Computed values

HSE06 predicts that Zn5NiO6 (C2/m) has a lowest optical-branch frequency at the BZ center (negative for an imaginary mode) of 138.3 cm-1.
PBEsol predicts that zircon-type yttrium orthovanadate (at a pressure of 3 GPa) has a V/N of 12.9 Å^3/atom. Experimentally, YVO4 (I41/amd) at ambient pressure has a volume of 13.28 Å³/atom (diffraction).
HSE06 gives BaCu2Si (Pmmn) a B0 of 56 GPa.
SCAN+rVV10 predicts that CuInSnTe3Se (P1) (remark: doubtful: it includes the strain energy of another functional's geometry) has a ΔHf of -0.25 eV atom⁻¹.